Task: estimate the DFT-r2SCAN result for MgAl2Nb6C3 in Cm (Cm order with 33% unlike pairs).
Answer: electronic DOS in a window of about ±0.4 eV centered on the Fermi energy 0.397 states/eV per atom and ΔE relative to the Cm ordered structure (67% unlike pairs) 5.425 meV per atom

Q: What does HISS give for TiCo₆Si₅ in Cmmm (at 6 GPa)?
A: The electronic DOS in a window of about ±0.4 eV centered on the Fermi energy is 0.127 states/eV per atom, the spin polarization near the Fermi level is 99.61 % and the highest spin magnetic moment among all atomic sites is 1.251 Bohr magnetons.

Task: estimate the DFT (LDA) result for MgVN2 in R-3m (spins ferromagnetic).
Answer: electronic DOS in a window of about ±0.4 eV centered on the Fermi energy 0.492 states/eV per atom and highest spin magnetic moment among all atomic sites 0.000 Bohr magnetons

Task: estimate the DFT-PBEsol result for LiMgRh₈Zn₂Ga₄ in I4/mmm.
Answer: electronic DOS in a window of about ±0.4 eV centered on the Fermi energy 0.436 states/eV per atom

Q: What does DFT-HSE06 give for Mn2Fe4CoNi5 in Pmm2 (+1% uniaxial strain along [010])?
A: The electronic DOS in a window of about ±0.4 eV centered on the Fermi energy is 0.385 states/eV per atom, the spin polarization near the Fermi level is -44.45 % and the highest spin magnetic moment among all atomic sites is 3.754 Bohr magnetons.

Q: What does revTPSS give for CdPb₃S₂SeTe in I4mm (cell parameters taken from MgPb₃S₂SeTe)?
A: The electronic DOS in a window of about ±0.4 eV centered on the Fermi energy is 0.110 states/eV per atom.

Task: estimate the r²SCAN+SOC result for Ba₃Sr₃Pb₂SbGe₃ in C2.
Answer: electronic DOS in a window of about ±0.4 eV centered on the Fermi energy 0.492 states/eV per atom

Q: What does DFT-r2SCAN give for La₄PtSeS₂ in P2/m?
A: The electronic DOS in a window of about ±0.4 eV centered on the Fermi energy is 0.654 states/eV per atom.

Task: estimate the DFT-PBEsol result for Ti3NbMn4 in C2/m.
Answer: electronic DOS in a window of about ±0.4 eV centered on the Fermi energy 1.034 states/eV per atom and energy relative to the Fmmm ordering 1.507 meV per atom

Task: estimate the GFN1-xTB (tight binding) result for InB₅P₃As₃ in Cm (+3% shear, axes [100] and [010]) (remark: doubtful: it relaxed to a cell whose proportions differ from the given one's by over 8%).
Answer: electronic DOS in a window of about ±0.4 eV centered on the Fermi energy 0.220 states/eV per atom, ΔE vs. the undeformed cell 2.649 meV per atom and shear stress 1.916 GPa

Q: What does SCAN+rVV10 give for Ge₅Si₃C₆ in Cm?
A: The electronic DOS in a window of about ±0.4 eV centered on the Fermi energy is 0.096 states/eV per atom.

Task: estimate the DFT-PBEsol result for Nb4W2Si3Ge in Immm.
Answer: electronic DOS in a window of about ±0.4 eV centered on the Fermi energy 0.598 states/eV per atom and energy relative to the Amm2 ordering -0.673 meV per atom

Q: What does PBEsol+D3(BJ)-ATM give for Sr₃Ta₂TiO₉ in P-3m1?
A: The electronic DOS in a window of about ±0.4 eV centered on the Fermi energy is 0.213 states/eV per atom, the polycrystalline shear modulus in the Voigt-Reuss-Hill approximation is 100.4 GPa, the Young's modulus (Voigt–Reuss–Hill average) is 257.1 GPa, the C11 is 321.4 GPa, the C12 is 119.9 GPa and the C13 is 145.1 GPa.

Task: estimate the OFR2 result for Li₂Ti₃TaO₈ in P4₃32.
Answer: electronic DOS in a window of about ±0.4 eV centered on the Fermi energy 0.458 states/eV per atom

Task: estimate the LAK result for TaMo3Se7Te in P3m1.
Answer: electronic DOS in a window of about ±0.4 eV centered on the Fermi energy 0.225 states/eV per atom

Q: What does DFT-PBEsol give for Mn₂AlB₂ MAB phase in Cmmm (++− spin pattern)?
A: The electronic DOS in a window of about ±0.4 eV centered on the Fermi energy is 0.596 states/eV per atom, the spin polarization near the Fermi level is 13.03 %, the highest spin magnetic moment among all atomic sites is 0.308 Bohr magnetons and the energy difference ΔE with respect to the FM-initialised solution is 0.000 meV per Mn atom.
Measurements on Mn2AlB2 (Cmmm) find an ordered moment of 0.71 μB (for Mn, at 1.6 K, by neutron diffraction).

Q: What does DFT-PBEsol give for La₂Ni₁₇ in R-3m?
A: The electronic DOS in a window of about ±0.4 eV centered on the Fermi energy is 1.453 states/eV per atom, the spin polarization near the Fermi level is -42.91 %, the polycrystalline shear modulus in the Voigt-Reuss-Hill approximation is 77.40 GPa, the Young's modulus (Voigt–Reuss–Hill average) is 201.3 GPa, the C11 is 275.9 GPa and the C12 is 119.4 GPa.

Task: estimate the DFT-PBEsol result for Y3Ni4Sn4 in Immm.
Answer: electronic DOS in a window of about ±0.4 eV centered on the Fermi energy 0.679 states/eV per atom, polycrystalline shear modulus in the Voigt-Reuss-Hill approximation 47.36 GPa, Young's modulus (Voigt–Reuss–Hill average) 123.7 GPa, Poisson's ratio (Voigt–Reuss–Hill average) 0.305, aggregate compressional wave velocity V_P 4.684 km s⁻¹ and isotropic aggregate V_S 2.479 km s⁻¹

Q: What does DFT-PBEsol give for Co₃PtPdNi₇ in Pmmm?
A: The electronic DOS in a window of about ±0.4 eV centered on the Fermi energy is 1.398 states/eV per atom, the spin polarization near the Fermi level is -69.94 % and the highest spin magnetic moment among all atomic sites is 1.729 Bohr magnetons.

Q: What does vdW-DF-cx give for Sn4SeS3Te4 in Cm?
A: The electronic DOS in a window of about ±0.4 eV centered on the Fermi energy is 0.253 states/eV per atom.

Task: estimate the HISS result for LuPdAl in Pnma.
Answer: electronic DOS in a window of about ±0.4 eV centered on the Fermi energy 0.322 states/eV per atom

Q: What does r²SCAN+SOC give for MgY₂Zn₂Cd₂ in P-1 (P-1 ordering, 43% unlike pairs)?
A: The electronic DOS in a window of about ±0.4 eV centered on the Fermi energy is 0.562 states/eV per atom.

Q: What does PBEsol+SOC give for CeFe₂Zn₃ in P6/mmm (remark: doubtful)?
A: The electronic DOS in a window of about ±0.4 eV centered on the Fermi energy is 1.558 states/eV per atom, the highest spin magnetic moment among all atomic sites is 2.061 Bohr magnetons and the maximum absolute site-resolved orbital moment m_orb is 0.274 Bohr magnetons.

Q: What does DFT-HSE06 give for Nb₂SSeTe₂ in P3m1 (P3m1 ordering, 20% unlike pairs)?
A: The electronic DOS in a window of about ±0.4 eV centered on the Fermi energy is 0.629 states/eV per atom.